{"compound": "cubic ordered Mg2Sn0.5Si0.5O4", "space_group": "F-43m, cubic", "method": "PET-OMat-S (machine-learned potential)", "bulk modulus [GPa]": 148}
{"compound": "cubic CsK3AuCl3", "space_group": "Pm-3m, cubic", "system": "+1.5% (111) biaxial strain", "method": "DFT-PBEsol", "lowest optical phonon at the zone centre (negative if imaginary) [cm⁻¹]": 22.51, "mean electronic relative permittivity": 2.722, "long-wavelength refractive index (mean over directions)": 1.650, "birefringence (extraordinary less ordinary index)": -0.003}
{"compound": "tetragonal Pb2Hg3Te5", "space_group": "I-4m2, tetragonal", "method": "r²SCAN0", "calculated band gap [eV]": 1.43}
{"compound": "orthorhombic LaCeIr2Ga6", "space_group": "Amm2, orthorhombic", "method": "DFT (LDA)", "density of states within about 0.4 eV of the Fermi level [states/eV per atom]": 1.102, "energy of mixing from LaIrGa3 and CeIrGa3 in the I4mm structure [meV/atom]": 4.302}
{"compound": "monoclinic manganese metavanadate", "method": "DFT-r2SCAN", "lattice constant a [Å]": 9.310, "lattice constant b [Å]": 3.491, "lattice constant c [Å]": 6.691, "density [g/cm³]": 4.182, "mean distance to the nearest neighbour [Å]": 1.754, "β of the conventional cell [°]": 112.6, "lab value": "a = 9.301, b = 3.532, c = 6.752 Å (powder XRD, on the paper's own axes)"}
{"compound": "trigonal dicesium hexachloroplutonate", "space_group": "P-3m1, trigonal", "method": "TM", "magnetic moment [μB/atom]": 0.44}
{"compound": "tetragonal FePd2Cu", "space_group": "P4/mmm, tetragonal", "system": "ε_[001] = +1.5%, uniaxial", "method": "DFT-PBEsol", "magnetic moment [μB/atom]": 0.87}
{"compound": "monoclinic ScBiO3", "space_group": "Cc, monoclinic", "system": "-3% (001) biaxial strain", "method": "DFT-r2SCAN", "remark": "without LO-TO splitting", "highest zone-center phonon [cm-1]": 681}
{"compound": "Ga2NP", "space_group": "R3m", "system": "-1.5% biaxial strain in the (0001) plane", "method": "DFT-r2SCAN", "calculated band gap [eV]": 0.00}
{"compound": "tetragonal Y6Pd2Li3Ag", "space_group": "I4mm, tetragonal", "method": "DFT (LDA)", "density of states within about 0.4 eV of the Fermi level [states/eV per atom]": 0.941}
{"compound": "monoclinic In2S2Se", "space_group": "Cc, monoclinic", "method": "PET-OMat-S (machine-learned potential)", "lowest optical phonon at the zone centre (negative if imaginary) [cm⁻¹]": 41.18}
{"compound": "rhombohedral GaSeF", "space_group": "R3m, rhombohedral", "system": "pressurized to 6 GPa", "method": "HSE12+SOC", "calculated smallest direct gap [eV]": 4.044}